| formula | space group | theory | remark | result | lab value |
|---|---|---|---|---|---|
| AgHf7O16 | P1 | PBE0 | - | calculated direct band gap 3.07 eV; ρ 9.97 g cm⁻³; energy above the lowest-energy combination of other phases 142 meV/atom | - |
| Ba3B2N4 | P2_12_12_1 | HSE06 | - | calculated direct band gap 3.77 eV; calculated SOC-corrected band gap 3.58 eV; ρ 4.69 g cm⁻³; energy above the lowest-energy combination of other phases -122 meV/atom | - |
| BiTiNbO6 | P1 | HSE06 | - | calculated direct band gap 3.77 eV; calculated SOC-corrected band gap 3.40 eV | - |
| InGaAl2O6 | Cm | HSE06 | - | calculated direct band gap 4.71 eV | - |
| GdVO4 | I4_1/amd | HSE06 | - | calculated direct band gap 4.52 eV; calculated SOC-corrected band gap 4.52 eV | - |
| ordered Mg0.25Zn0.75Se | I-42m | HSE06 | - | calculated direct band gap 2.69 eV; calculated SOC-corrected band gap 2.55 eV | - |
| nordenskiöldine (CaSn(BO3)2) | - | HSE06 | - | calculated direct band gap 6.24 eV; calculated SOC-corrected band gap 5.88 eV | - |
| Y4Mo4O11 | Pbam | HSE06 | - | calculated direct band gap 0.73 eV; calculated SOC-corrected band gap 0.71 eV | - |
| AuP | Imma | HSE06 | - | calculated direct band gap 1.25 eV; calculated SOC-corrected band gap 1.06 eV; ρ 7.63 g cm⁻³; energy above the lowest-energy combination of other phases -52 meV/atom | - |
| Dy4Te3S4 | C2/m | HSE06 | 4f levels left out | calculated direct band gap 2.10 eV; calculated SOC-corrected band gap 2.01 eV | - |
| Sr3Al2As4 | C2/c | HSE06 | - | calculated direct band gap 1.80 eV | - |
| Ba2PdO3 | Immm | HSE06 | - | calculated direct band gap 2.15 eV | - |
| CaAgP | P6_3/mmc | HSE06 | - | calculated direct band gap 0.88 eV; calculated SOC-corrected band gap 0.81 eV | - |
| Sc2In4O9 | P-3c1 | HSE06 | - | calculated direct band gap 4.14 eV; calculated SOC-corrected band gap 4.01 eV | - |
| Na2MoO4 | Fd-3m | HSE06 | - | calculated direct band gap 6.16 eV; calculated SOC-corrected band gap 6.13 eV; ρ 3.61 g cm⁻³; energy above the lowest-energy combination of other phases -107 meV/atom | optical gap = 4.57 eV (absorption edge from [F(R)hv]^2 plot, UV-Vis diffuse reflectance), density = 3.6 g/cm³ (cubic, H1_1 type) |
| Zn2TeO5 | C2/c | HSE06 | - | calculated direct band gap 3.27 eV; calculated SOC-corrected band gap 3.11 eV | - |
| YAG (Y3Al5O12) | Ia-3d | HSE06 | - | calculated direct band gap 6.29 eV; calculated SOC-corrected band gap 6.28 eV; ρ 4.57 g cm⁻³; energy above the lowest-energy combination of other phases -26 meV/atom | band gap = 6.6 eV (garnet), band gap = 6.5 eV (garnet, 298 K), density = 4.56 g/cm³ (garnet, 300 K) |
| Cu2InAlTe4 | I-4 | HSE06 | - | calculated direct band gap 1.50 eV; calculated SOC-corrected band gap 1.26 eV | - |
| ordered Hg0.2Cd0.8Te | I-4 | HSE06 | - | calculated direct band gap 1.18 eV; calculated SOC-corrected band gap 0.88 eV | Hg0.2Cd0.8Te (alloy, F-43m): band gap = 1.05 eV (300 K, optical transmission) |
| Bi2AsS2 | P-1 | HSE06 | - | calculated direct band gap 1.29 eV; calculated SOC-corrected band gap 0.60 eV | - |
| pyrite-type RuSe2 | - | HSE06 | - | calculated direct band gap 1.41 eV | - |
| Ga4SnSb2Se | I-42m | HSE06 | - | calculated direct band gap 0.66 eV; calculated SOC-corrected band gap 0.52 eV | - |
| BeCAs2 | I-42d | r2SCANh | - | calculated direct band gap 1.98 eV; ρ 4.98 g cm⁻³ | - |
| As2Se2S | Pnma | HSE06 | - | calculated direct band gap 1.19 eV | - |